B1 InN by GFN1-xTB (tight binding) -> average volume per atom 14.3 Å³ per atom; vs measured: InN (P63mc): volume 15.39 Å³/atom (diffraction)
orthorhombic ordered ZrSe₀.₅S₀.₅ (Imm2, #44) by GFN1-xTB (tight binding) -> average volume per atom 20.9 Å³ per atom
monoclinic Cd₄HgZnS₆ (Cm, #8), 4 GPa by revPBE+D3(BJ) -> average volume per atom 22.8 Å³ per atom
orthorhombic Pb₂HfTiO₆ (Pmm2, #25), +0.8% equibiaxial strain in (001) by PBEsol -> average volume per atom 13.5 Å³ per atom